First-principles data

GeLiNaS3 (space group P31, #144) was studied in r2SCAN+rVV10, where its magnetic moment equals 0.00 μB/atom.

Within r2SCAN meta-GGA, gamma-HTi (space group P42/mmc, #131) is found to have a magnetic moment of 0.00 μB/atom.

Within r2SCAN+U, ClF2Fe (space group Cc, #9) is found to have a density of 3.47 g/cm³ and an energy above competing phases of 92 meV/atom.

CoIr5OsRe (space group P4/nmm, #129) was studied in r2SCAN meta-GGA, where its magnetic moment equals 0.00 μB/atom.

Within r2SCAN+U, CoF6Rb3 (space group C2/m, #12) (remark: the magnetic order is undecided) is found to have a magnetic moment of 0.00 μB/atom.

BrOV (space group Pmmn, #59) was studied in r2SCAN+rVV10, where its density equals 4.54 g/cm³, its energy above competing phases equals 16 meV/atom and its cohesive energy equals 5.09 eV/atom. In experiments on BrOV (Pmmn), the density is 4.53 g/cm³ (X-ray density).

Cu2Ni3O8 (space group C2/m, #12) was studied in r2SCAN meta-GGA, where its magnetic moment equals 0.00 μB/atom.

Within r2SCAN+rVV10, LiF·2H2O (space group C2, #5) is found to have a density of 1.69 g/cm³ and a cohesive energy of 3.74 eV/atom.

Ge2La3Na3Sn (space group Pmc21, #26) was studied in r2SCAN meta-GGA, where its shear modulus equals 28 GPa and its Young's modulus equals 70 GPa.

Within r2SCAN meta-GGA, O2PdSr (space group Cmcm, #63) is found to have a volume of 15.2 Å³/atom.

HoIr2Si2 (space group I4/mmm) was studied in r2SCAN meta-GGA (remark: 4f moments left out), where its magnetic moment equals 0.00 μB/atom.

B14Se5 (space group Cm) was studied in HSE06 hybrid DFT, where its computed band gap equals 2.91 eV.

BC2LiO6 (space group C2, #5) was studied in HSE06 hybrid DFT, where its formation energy equals -1.81 eV/atom.

Within r2SCAN meta-GGA, Fe3Se5S (space group P2/m) is found to have a shear modulus of 104 GPa and a Young's modulus of 246 GPa.

Within r2SCAN+U+rVV10, F4MnTl (space group C2/c, #15) is found to have a formation energy of -2.56 eV/atom.

Within r2SCANh, Na2O6TeTi (space group R-3, #148) is found to have a computed band gap of 3.49 eV.

Sn2TaO2F5 (space group C2/c) (no spin) was studied in r2SCAN+rVV10, where its density equals 4.98 g/cm³ and its cohesive energy equals 5.24 eV/atom.

Within r2SCAN meta-GGA, CdCuF4 (space group I4/mcm, #140) is found to have a density of 5.73 g/cm³, an energy above competing phases of -11 meV/atom and a cohesive energy of 3.59 eV/atom.

Ba2O6WZn (space group Fm-3m, #225) was studied in r2SCAN meta-GGA, where its formation energy equals -2.71 eV/atom.

LiYPdPb (space group F-43m) was studied in DFT (PBE), where its density equals 8.48 g/cm³, its energy above competing phases equals -1 meV/atom and its cohesive energy equals 3.76 eV/atom.

Within r2SCAN+rVV10, NaBa2AsTe (space group P4/nmm) is found to have a magnetic moment of 0.00 μB/atom.

Within r2SCAN meta-GGA, S4SiSr2 (space group Fd-3m, #227) is found to have a volume of 25.2 Å³/atom.

Within r2SCAN meta-GGA, ordered Na0.5Li0.5CaF3 (space group Cmc21, #36) is found to have a formation energy of -3.71 eV/atom.

Within r2SCAN+rVV10, NdTe (space group Fm-3m, #225) is found to have a volume of 31.9 Å³/atom. Experiment gives NdTe (Fm-3m) a volume of 30.99 Å³/atom (diffraction).